Tm2Te3 (#70) was studied in r²SCAN+rVV10, where its average volume per atom equals 33 A^3/atom.

Within HISS, LiH (#216) is found to have a calculated electronic band gap at the HISS level of 5.78 eV and a calculated difference between the lowest direct and fundamental band gaps (E_dir − Eg) in HISS of 1.20 eV.

AlYB4 (#65) was studied in r²SCAN, where its average volume per atom equals 10 A^3/atom.

vacancy-ordered double perovskite SnCs2Cl6 was studied in G0W0 with spin-orbit coupling, where its calculated bandgap energy equals 5.6 eV. In experiments on it, the optical gap is 4.39 eV (powder, UV-vis absorption edge).

Within GGA-PBEsol, a (310) slab of Bi2GeO5 (#36) is found to have an ionization potential of 6.2 eV.

Within r²SCAN+rVV10, CsW2NO2F14 (#2) is found to have an average volume per atom of 14 A^3/atom.

BiSiTe3 (R-3) (temperature: 900, bands: hse06, carriers: holes, doping: 19) was studied in r²SCAN's bands fitted to HSE06's (with spin-orbit coupling), where its SOC-included HSE06 gap of the input bands equals 0.39 eV.

Within HSE, HfO2 (Pbcn) (no spin) is found to have a calculated bandgap energy of 6.4 eV. Experiment gives HfO2 (phase not stated) a band gap of 6.0 eV (gate oxide).

Within HSE, β-NaFeO2-type MgSiN2 is found to have a calculated bandgap energy of 5.6 eV. Experiment gives it a band gap of 5.6 eV (wurtzite-type superstructure, orthorhombic, powder, X-ray absorption and emission spectroscopy).

The (01-15) surface of PbZrO3 (R3m) was studied in r²SCAN, where its surface energy per unit area equals 1.1 J/m^2.

Within isotropic Eliashberg theory in r²SCAN, Pd12P2H5 (#25) (spin-orbit: if heavy) is found to have an isotropic Eliashberg Tc of 3.8 K.

Within r²SCAN, AlScSi (#63) (spin-orbit: if heavy) is found to have a phonon-limited resistivity at 300 K along the most conductive direction (r2SCAN, with any spin-orbit correction) of 7.23 μΩ·cm, a r2SCAN electrical resistivity anisotropy ratio (max/min, including any SOC correction) of 3.39, a phonon-limited resistivity at 77 K from the Ziman formula (r2SCAN, including any spin-orbit correction) of 1.56 μΩ·cm, a temperature coefficient of the phonon-limited resistivity at 300 K (r2SCAN, with any spin-orbit correction) of 0.385 % per K, a τ_Drude (300 K, r2SCAN, SOC-corrected where applicable) of 12.4 fs and a plasma frequency ωp (r²SCAN, with any spin-orbit correction) of 5.48 eV.

Within r²SCAN, the (001) surface of Cs3Lu2Ge3TaTeO16 (Cm) (remark: may be polar) is found to have a surface energy per unit area of 0.8 J/m^2.

PdO2 (#227) (carriers: electrons) was studied in a thermal average over PBEsol's bands (fitted to HSE06's), where its electron conductivity effective mass (HSE06) equals 1.106 m_e.

Within isotropic Eliashberg theory in r²SCAN, ScS (#194) is found to have an isotropic Eliashberg Tc of 1.2 K. Experimentally, ScS (Fm-3m) has a superconducting temperature of 4.8 K (by specific heat, on a polycrystal).

Bi3LaNa6 (#166) (temperature: 300) was studied in r²SCAN, where its c-axis κ_lat at 300 K from first-principles Boltzmann transport (r²SCAN) equals 0.55 W m⁻¹ K⁻¹.

Within r²SCAN, antiperovskite InSc3B is found to have an E_f of -0.5 eV/atom.

PtSe (#84) was studied in r²SCAN, where its calculated density equals 11.46 g/cm^3 and its cohesive energy (E_coh) equals 4.48 eV/atom.

Sr2LiAs (#160) was studied in r²SCAN+rVV10, where its net magnetization equals 0.0 μB/atom.

TaF3 (C2/m) was studied in r²SCAN+rVV10, where its calculated density equals 7.58 g/cm^3, its E_hull (compound itself excluded from the hull) equals 294 meV/atom and its cohesive energy (E_coh) equals 5.56 eV/atom.

Within GGA-PBEsol, Sc4N3 (#12) is found to have a square-wire resistivity ρ (w = 8 nm, T = 300 K) of 28.0 μΩ·cm.

ordered Sn0.5Ge0.25Si0.25 (#122) was studied in HSE06+D3, where its calculated minimum vertical gap between the valence and conduction bands equals 0.94 eV, its calculated density equals 5.22 g/cm^3 and its E_hull (compound itself excluded from the hull) equals 89 meV/atom.

Hf2Ba2Ge3O12 (#4) was studied in r²SCAN, where its calculated density equals 6.15 g/cm^3, its E_hull (compound itself excluded from the hull) equals 14 meV/atom and its cohesive energy (E_coh) equals 6.09 eV/atom.

Be5Si2N6 (#18) was studied in MPB, on r²SCAN with the gap of HSE06, where its minimum wavelength for anomalous GVD in a waveguide equals 477 nm.

Within PBEsol, with HSE06's band energies, BiLuO3 (#148) (carriers: electrons) is found to have an acoustic phonon contribution to electron resistivity (to the nearest 5%) of 5 % and an electron density-of-states effective mass (HSE06) of 1.05 m_e.

NbRbO3 (#99) was studied in r²SCAN, where its highest piezoelectric coupling k² for thickness-longitudinal vibration equals 15.9 %, its highest longitudinal piezoelectric charge constant equals 33.6 pC/N, its maximum longitudinal piezoelectric stress coefficient equals 1.18 C m⁻², its maximum effective transverse piezoelectric coefficient e31,f equals 1.08 C m⁻², its piezoelectric voltage coefficient g33 along the direction of its maximum equals 437.5 mV m/N and its maximum piezoelectric energy-harvesting FOM (e31,f)²/(ε_0ε_r) equals 12.3 GPa.

Within QSGW, Na4SrBi2 (R-3m) is found to have an Eg^dir (QSGW) of 1.15 eV.

Within Boltzmann equation in PET-MAD, on a structure that the potential relaxed and DFT didn't, BeCdTe2 (#160) (temperature: 300) is found to have a relative coherence contribution to the lattice thermal conductivity at 300 K (BTE, machine-learned potential) of 0.62 %, a τ_4ph⁻¹/τ_tot⁻¹ for heat-carrying phonons at T = 300 K (machine-learned potential, Boltzmann equation) of 17.0 %, a MFP below which phonons contribute 50% of κ_lat at 300 K (ML potential, BTE) of 80.8 nm, a lattice contribution to the a-axis thermal conductivity at 300 K (MLFF + BTE) of 8.36 W m⁻¹ K⁻¹, a lattice thermal conductivity along the b axis at 300 K from the Boltzmann transport equation with a machine-learning potential of 8.36 W m⁻¹ K⁻¹ and a c-axis phonon thermal conductivity κph at T = 300 K (Boltzmann transport equation, MLFF) of 7.23 W m⁻¹ K⁻¹.

Within r²SCAN, Al4Ga4Cu3Ni (#160) is found to have an intermediate principal plasma energy normalized to the largest of 1, a fraction of incident solar radiation absorbed by a flat surface of 31 %, a luminous transmittance in daylight (10 nm film) of 19 %, a LSPR quality factor −ε′/ε″ (λ = 633 nm) of 0.45, a reflectance R at λ = 633 nm of 66 % and a reflectance difference between polarizations at 633 nm of 1 points.

Within r²SCAN, MnBaO3 (#185) is found to have an E_f of -2.6 eV/atom.

Within r²SCAN+U, VNi2O4F (#14) (temperature: 300) is found to have a 4-phonon to total scattering rate ratio τ_4ph⁻¹/τ_tot⁻¹ for heat-carrying modes (phonon BTE, r2SCAN+U, 300 K) of 6.6 % and a r2SCAN+U BTE phonon MFP at 50% thermal conductivity accumulation at 300 K of 48.5 nm.

Within r²SCAN+rVV10, a (170) slab of CuYSi2 (#63) is found to have a work function Φ of 4.3 eV.